Computed values

## hexagonal In2AgCu in P-6m2
PET-OMat-S (machine-learned potential) results
remark: without LO-TO splitting
ω_max(Γ): 174 cm-1

## CuPt-ordered GaAlAs2, -1.5% [0001] uniaxial strain
DFT (PBE) results
remark: without LO-TO splitting
ω_max(Γ): 357 cm-1

## monoclinic Ni2GeSi in P21/c
MACE-MPA-0 (machine-learned potential) results
remark: without LO-TO splitting
ω_max(Γ): 364 cm-1

## ZrN in F-43m, on the lattice of NbN
DFT-LDA results
remark: without LO-TO splitting
ω_max(Γ): 618 cm-1

## orthorhombic HfTiNb2N4 in Pmm2
PET-MAD-S 1.6 (machine-learned potential) results
remark: without LO-TO splitting
ω_max(Γ): 572 cm-1

## trigonal MgBe2Zn3Se6 in P31m
PET-OMat-S+D3(BJ) (machine-learned potential) results
remark: without LO-TO splitting
ω_max(Γ): 500 cm-1

## smithsonite (ZnCO3) in R-3c, -2.4% [0001] uniaxial strain
PET-MAD-S 1.6 (machine-learned potential) results
remark: without LO-TO splitting
ω_max(Γ): 1394 cm-1
experimental value: unstrained ZnCO3 (R-3c): highest zone-centre phonon = 1408 cm⁻¹ (powder, Raman)

## YSc2Al2N5 in R3m
DFT (PBE) results
remark: without LO-TO splitting
ω_max(Γ): 690 cm-1

## InGa5P5As in P3m1, -1% uniaxial strain along [0001]
DFT (PBE) results
remark: without LO-TO splitting
ω_max(Γ): 373 cm-1

## trigonal InAlAs2 in P-3m1
r2SCAN meta-GGA results
remark: without LO-TO splitting
ω_max(Γ): 267 cm-1

## monoclinic SiS2 in P21/c, (100)-plane biaxial strain: +1.5%
revPBE+D3(BJ) results
remark: without LO-TO splitting
ω_max(Γ): 594 cm-1
experimental value: unstrained SiS2 (bulk chain structure of edge-sharing tetrahedra, Ibam): highest zone-centre phonon = 630 cm⁻¹ (Raman)

## monoclinic ZrSi3C2Ge2 in Pm
PET-OMat-S (machine-learned potential) results
remark: without LO-TO splitting
ω_max(Γ): 881 cm-1

## 4H-Ge in P63/mmc, +1.2% biaxial strain in the (0001) plane
PET-OMat-S (machine-learned potential) results
remark: without LO-TO splitting
ω_max(Γ): 272 cm-1
experimental value: unstrained Ge (Fd-3m): highest zone-centre phonon = 301 cm⁻¹ (Raman spectroscopy)

## rhombohedral PbSnCl4 in R-3m
rev-vdW-DF2 results
remark: without LO-TO splitting
ω_max(Γ): 197 cm-1

## orthorhombic ZrP2S6 in Fdd2
PET-MAD-S 1.6 (machine-learned potential) results
remark: without LO-TO splitting
ω_max(Γ): 592 cm-1

## Hf3SSe5 in P3m1, at 1 GPa
PBE+D3(BJ) results
remark: without LO-TO splitting
ω_max(Γ): 307 cm-1

## WSTe, sheet, +0.5% biaxial strain in its plane
Stillinger-Weber (force field) results
remark: without LO-TO splitting
ω_max(Γ): 484 cm-1

## trigonal ZnAl2 in P-3m1, -3% biaxial strain parallel to (0001), zero out-of-plane strain
PET-OMAD-S (machine-learned potential) results
remark: without LO-TO splitting
ω_max(Γ): 304 cm-1

## monoclinic TaNb3P4 in C2
PET-OMat-S (machine-learned potential) results
remark: without LO-TO splitting
ω_max(Γ): 390 cm-1

## zinc blende HgSe in F-43m, (111)-plane biaxial strain: -2.4%
DFT (PBE) results
remark: without LO-TO splitting
ω_max(Γ): 118 cm-1
experimental value: unstrained HgSe (F-43m): highest zone-centre phonon = 133 cm⁻¹ (90 K, Raman scattering)

## trigonal Co5Ni2Cu in P3m1
EAM (force field) results
remark: without LO-TO splitting
ω_max(Γ): 314 cm-1

## rhombohedral LaSbAl2O6 in R3
PET-OMat-S (machine-learned potential) results
remark: without LO-TO splitting
ω_max(Γ): 744 cm-1

## tetragonal Rb3BrI2 in P4/mmm, in the unit cell of Cs3BrI2
DFT-LDA results
remark: without LO-TO splitting
ω_max(Γ): 94 cm-1

## trigonal Pb2Si6C7Ge in P3m1
MACE-MPA-0 (machine-learned potential) results
remark: without LO-TO splitting
ω_max(Γ): 836 cm-1

## NbP in I41md
DFT-LDA results
remark: without LO-TO splitting
ω_max(Γ): 399 cm-1
experimental value: highest zone-centre phonon = 389.2 cm⁻¹ (non-centrosymmetric body-centred tetragonal (NbAs type), single crystal, 300 K, polarized micro-Raman)

## L10 PdPt
r2SCAN meta-GGA results
remark: without LO-TO splitting
ω_max(Γ): 208 cm-1

## trigonal SrGaGeH in P3m1, (10-10)-plane biaxial strain: +2%
DFT (PBEsol) results
remark: without LO-TO splitting
ω_max(Γ): 1074 cm-1

## trigonal InGa3TeSe3 in P3m1, (0001)-plane biaxial strain: +1.5%
PET-OMAD-S+D3(BJ) (machine-learned potential) results
remark: without LO-TO splitting
ω_max(Γ): 289 cm-1

## rhombohedral Nb2Zr3N5 in R-3m
PET-OMAD-S (machine-learned potential) results
remark: without LO-TO splitting
ω_max(Γ): 551 cm-1

## K10N3I in P-6m2
PET-OMAD-S (machine-learned potential) results
remark: without LO-TO splitting
ω_max(Γ): 266 cm-1

## rock salt ScAs
DFT (PBE) results
remark: without LO-TO splitting
ω_max(Γ): 233 cm-1

## alpha-cristobalite SiO2, at a pressure of 6 GPa
Vashishta (force field) results
remark: doubtful: it relaxed to a cell whose proportions differ from the given one's by over 8%; without LO-TO splitting
ω_max(Γ): 667 cm-1
experimental value: SiO2 (P41212) at ambient pressure: highest zone-centre phonon = 1196 cm⁻¹ (powder, infrared spectroscopy)